r2SCAN+rVV10 run on LiMg6Ga2AlTe9 (P2/c) finished: cell volume per atom = 31.7 Å³ per atom
r2SCAN run on V5Ge3 (P63/mcm), non-spin-polarized finished: cell volume per atom = 13.8 Å³ per atom [experiment: V5Ge3 (P63/mcm): volume 14.23 Å³/atom (diffraction)]
r2SCAN+rVV10 run on GaHfN2 (P3m1) finished: cell volume per atom = 11.9 Å³ per atom
r2SCAN+U run on HoCu3CrTi3O12 (R-3) finished: cell volume per atom = 10.0 Å³ per atom